DFT results

| Compound | Space group | System | experiment | Functional | Remark | Result |
|---|---|---|---|---|---|---|
| hexagonal V₃InC₂ | P6₃/mmc, no. 194 | - | - | HSE06 hybrid DFT | without LO-TO splitting | highest Γ-point phonon frequency 709 1/cm |
| rhombohedral InGa₂AlO₆ | R3̄, no. 148 | under biaxial strain of +1.5% in the (0001) plane | - | HLE16 | - | direction-averaged optical dielectric constant 3.445; n_avg (long-wavelength limit, mean over directions) 1.856; signed birefringence (nε − nω) -0.162 |
| rhombohedral RbIrS₂ | R3̄m, no. 166 | - | - | MACE-MPA-0 (machine-learned potential) | without LO-TO splitting | highest Γ-point phonon frequency 338 1/cm |
| trigonal Hf₅S₂Se₆Te₂ | P3m1, no. 156 | - | - | rVV10 | without LO-TO splitting | highest Γ-point phonon frequency 290 1/cm |
| Nb2C | P-3m1 | +2.4% biaxial strain in the (10-10) plane, other dimensions held | - | AM05 | - | electronic DOS in a window of about ±0.2 eV centered on the Fermi energy 0.494 states/eV per atom; mean Fermi speed 2.781 10⁵ m/s; strain energy 25.61 meV per atom; avg. in-plane stress (+ = tension) 11.77 GPa |
| tetragonal MgNb₂Rh₃ | P4/mmm, no. 123 | - | - | HSE06 hybrid DFT | - | average volume per atom 15.2 Å^3/atom |
| rhombohedral LiScSn₂O₆ | R3, no. 146 | - | - | DFT-LDA | - | theoretical Eg 2.69 eV |
| SrCd2Si2 | I4/mmm | - | - | PBEsol+D3 | doubtful: it includes the strain energy of another functional's geometry | E_f -0.27 eV/atom |
| rhombohedral Na₃HgF₆ | R3, no. 146 | pressurized to 16 GPa | - | r2SCAN+D3(BJ)-ATM | doubtful: the average over energy may be far from the value at the Fermi level itself, and can even change the other way | electronic DOS in a window of about ±0.2 eV centered on the Fermi energy 0.898 states/eV per atom |
| SrCa3S4 | P4/mmm | -1.5% uniaxial strain along [110] | - | BEEF-vdW | - | strain energy 2.082 meV per atom; σ (uniaxial, tension positive) -1.749 GPa |
| orthorhombic Ga₄NPAs₂ | Amm2, no. 38 | - | - | OFR2 | - | electronic DOS in a window of about ±0.2 eV centered on the Fermi energy 0.093 states/eV per atom |
| cubic ordered Hg₀.₂₅Zn₀.₇₅Te | P4̄3m, no. 215 | - | - | B3LYP+SOC | without LO-TO splitting | highest Γ-point phonon frequency 161 1/cm |
| tetragonal TiAlC₂ | P4/mmm, no. 123 | - | - | r2SCAN meta-GGA | - | ρ(300 K) 19.2 μΩ-cm |
| rhombohedral NaDyS₂ | R3̄m, no. 166 | - | - | DFT (PBEsol) | - | total magnetic moment per atom 1.25 μB/atom |
| Nb2W5 | R-3m | - | - | PET-OMAD-S (machine-learned potential) | - | E_f -0.04 eV/atom |
| monoclinic ordered Ta₀.₇₅Nb₀.₂₅As | C2, no. 5 | - | - | DFT (PBEsol) | - | transverse acoustic velocity vT in polycrystalline form 3.057 km/s; elastic-constant Debye temperature TD 393.1 K |
| In2GaAlSb3As | P1 | +2% biaxial strain in the (001) plane | - | HSE06 hybrid DFT | - | theoretical Eg 0.57 eV |
| rhombohedral AuIrTe₂ | R3̄m, no. 166 | - | - | DFT (PBEsol) | doubtful: two programs disagree under PBEsol | E_f 0.00 eV/atom |
| trigonal PdIr₂Si₂ | P3̄m1, no. 164 | - | - | DFT (PBEsol) | - | average volume per atom 14.3 Å^3/atom |
| trigonal Ti₂S₂SeTe | P3m1, no. 156 | lattice fixed to that of Hf₂S₂SeTe | - | rVV10 | without LO-TO splitting | highest Γ-point phonon frequency 280 1/cm |
| trigonal CaMn₂As₂ | P3̄m1, no. 164 | under biaxial strain of +3% in the (0001) plane | - | r2SCAN meta-GGA | not the ground state | out-of-plane strain normal to (0001) -1.855 % |
| tetragonal ordered ZnS₀.₆Te₀.₄ | I4̄m2, no. 119 | - | - | Stillinger-Weber (force field) | - | C44 22.86 GPa; ν (Hill average) 0.359; aggregate compressional wave velocity VP 5.001 km/s; transverse acoustic velocity vT in polycrystalline form 2.345 km/s; elastic-constant Debye temperature TD 275.3 K |
| Ru5PdSi4 | P4/mmm | - | - | DFT (PBEsol) | without LO-TO splitting | highest Γ-point phonon frequency 460 1/cm |
| Sr3GeN3 | R-3 | - | - | r2SCAN+SOC | - | average volume per atom 18.9 Å^3/atom |
| tetragonal LuTe | P4/nmm, no. 129 | - | LuTe (Fm-3m): volume = 26.48 Å³/atom (diffraction) | optB88-vdW | - | average volume per atom 27.6 Å^3/atom |
| monoclinic Sr₂TaNbF₁₄ | Pm, no. 6 | - | - | r2SCANh | - | theoretical Eg 6.49 eV |
| tetragonal K₂ZnGeO₄ | I4̄, no. 82 | - | - | DFT (PBEsol) | - | average volume per atom 15.1 Å^3/atom |
| triclinic Ba₂Sr₄Ni₂SO₇ | P1̄, no. 2 | - | - | HSE06 hybrid DFT | doubtful | directionally averaged hole effective mass (harmonic mean) 4.257 mₑ |
| rhombohedral NaScCu₂Cl₆ | R3̄, no. 148 | - | - | MACE-MPA-0 (machine-learned potential) | - | average volume per atom 24.6 Å^3/atom |
| monoclinic InAl₃N₃Sb | Pm, no. 6 | - | - | rMS-RPBEl | - | E_f -0.40 eV/atom |
| Cu3Rh | P63/mmc | - | - | MS1 | - | average volume per atom 12.0 Å^3/atom |
| rhombohedral Ti₂Pt₂GeSn | R3m, no. 160 | - | - | DFT (PBEsol) | - | incompressibility 159 GPa |